chalcopyrite copper indium telluride, -3% uniaxial deformation along [100] by SCAN+rVV10 -> mean atomic volume 29.3 Å³/atom; vs experiment: unstrained CuInTe2 (I-42d): volume = 29.33 Å³/atom (diffraction)
Y2Ge2O7 (C2/m) by r²SCAN -> lowest ω_opt(Γ) (< 0 if imaginary) 41.25 1/cm, mean high-frequency relative permittivity 3.272, long-wavelength index of refraction (isotropic average) 1.809; vs experiment: Y2Ge2O7 (P41212): refractive index = 1.84
tetragonal HfRhPtMg (I4̄m2, tetragonal) by PET-OMat-S (machine-learned potential) (remark: without LO-TO splitting) -> highest phonon wavenumber at q = 0 (without LO–TO splitting) 297 1/cm
LaPdSn (P-6m2) by GGA-PBEsol -> bulk modulus K 81 GPa
hexagonal Hf₆NiGe₂ (P6̄2m, hexagonal), -1% uniaxial deformation along [0001] by GGA-PBEsol -> lowest ω_opt(Γ) (< 0 if imaginary) 98.83 1/cm
orthorhombic Sn₂GeSi (Pmm2, orthorhombic), biaxial ε_∥ = +0.75%, (001) plane by GGA-PBEsol -> mean density of states in a window of roughly ±0.2 eV centred on E_F 0.070 states/eV per atom, energy difference ΔE with respect to the unstrained lattice 0.875 meV/atom, average in-plane stress (tensile positive) 0.664 GPa
trigonal Ag₂TlGaO₄ (P3̄m1, trigonal) by HSE -> bulk modulus K 125 GPa
NbRuRhAl (P4mm) by PET-MAD-S 1.6 (machine-learned potential) -> mean atomic volume 14.8 Å³/atom